compound; symmetry; case; method; remark; result; expt.
TaMo2Si6; C2/m; (100) surface, 17.8 Å film; vdW-DF3-opt1; doubtful: it includes the strain energy of another functional's geometry; surface formation energy 2.65 J/m^2; -
trigonal silver fulminate (AgNCO); R3̄; germanium atom occupying a carbon lattice site (GeC), 1 in every 6 substituted; GAM; doubtful: it includes the strain energy of another functional's geometry; substitutional energy 0.57 eV; -
LaYPd₅Ga₂; P4/mmm; neutral lanthanum antisite on the yttrium site (LaY), supercell size: 36 atoms; r2SCAN meta-GGA; -; "mean outward relaxation of the nearest neighbours around the defect 0.024 Å; maximum atomic displacement in the host lattice 0.027 Å"; -
BaMg₄In₈; C2/m; neutral interstitial nitrogen atom (Nᵢ), supercell size: 26 atoms; HSE06 hybrid DFT; -; mean density of states in a window of roughly ±0.4 eV centred on EF 0.328 states/eV per atom; -
Ag2In6Sn; Cm; neutral C interstitial, 27-atom cell; DFT (PBEsol); -; mean density of states in a window of roughly ±0.4 eV centred on EF 0.411 states/eV per atom; -
KBaSb; P6₃/mmc; -; rMGGAC; -; theoretical band gap 0.97 eV; -
Au2Cu2SnBi; I4mm; (100) surface, 8.4 Å film; AM05; -; WF 4.25 eV; -
ZrPbO4; I41md; -; MACE-MPA-0 (machine-learned potential); -; ΔEf -2.19 eV/atom; -
La₃B₂N₄; -; (100)-oriented slab, thickness ≈ 7 Å, Ce substituted for the outermost La; DFT (PBEsol); -; magnetization M 0.02 Bohr magnetons per atom; -
Na2SrSnCl6; R3; -; r2SCAN meta-GGA; -; "length of lattice vector a 7.198 Å; unit cell dimension c 18.87 Å"; -
MgCdZn₂Te₄; Cm; -; evGW0@PBEsol; -; theoretical band gap 1.81 eV; -
SrRhZn; Pnma; -; HSE06 hybrid DFT; -; theoretical band gap 0.00 eV; -
BaAuGe; P6̄m2; (112̄0) slab, film thickness 4.4 Å; DFT (PBEsol); -; theoretical band gap 0.00 eV; -
In₂BP₃; I4̄m2; zinc atom occupying an indium lattice site (ZnIn), 1 in every 10 substituted; r2SCAN meta-GGA; doubtful: the moment doesn't fit the electron count, so bands are partly filled on this k-mesh; "net spin magnetic moment per cell 0.849 μ_B; highest spin moment of any atom 0.046 μ_B"; -
ScSbSe₂Te; Cm; -; HSE06+D3; -; average interlayer distance d 9.872 Å; -
Sr2IrNiO6; I4/m; (100) surface, 8.2 Å film; HSE06 hybrid DFT; -; highest spin moment of any atom 1.711 μ_B; -
K₂LaReN₄; I4̄; (100) slab, film thickness 12.1 Å; r²SCAN+SOC; -; electron affinity χ 1.68 eV; -
IrCo₃Al₄; P4/mmm; neutral cobalt antisite on the iridium site (CoIr), supercell size: 32 atoms; DFT-LDA; doubtful: the average over energy may be far from the value at the Fermi level itself, and can even change the other way; mean density of states in a window of roughly ±0.4 eV centred on EF 0.452 states/eV per atom; -
mercury dibromide; P3̄m1; neutral interstitial copper atom (Cuᵢ), supercell size: 27 atoms; HSE06+D3(BJ); -; "theoretical maximum bandgap in the neighbourhood of the Fermi energy 1.488 eV; theoretical electronic gap between occupied and empty levels 0.284 eV; highest spin moment of any atom 0.313 μ_B"; undoped HgBr2 (Cmc21): band gap 3.3 eV
L21 GdCu₂In; -; (110) slab, film thickness 9.3 Å; HSE06 hybrid DFT; -; WF 3.44 eV; -
NbMoSe₃Te; Pmn2₁; -; HISS; -; theoretical band gap 0.00 eV; -
Sc₂GaAl₃N₆; P4mm; cobalt atom occupying an aluminum lattice site (CoAl) (site 3 of 3), 1 in every 12 substituted; r²SCAN+rVV10; -; "theoretical maximum bandgap in the neighbourhood of the Fermi energy 1.116 eV; theoretical electronic gap between occupied and empty levels 1.116 eV"; -
AuCuSeS₃; P2₁/m; -; HSE06 hybrid DFT; -; theoretical min. direct gap 1.665 eV; -
YPd₂Au₈; C2/m; (100) slab, film thickness 7.2 Å; HSE06 hybrid DFT; doubtful; mean density of states in a window of roughly ±0.2 eV centred on EF 0.293 states/eV per atom; -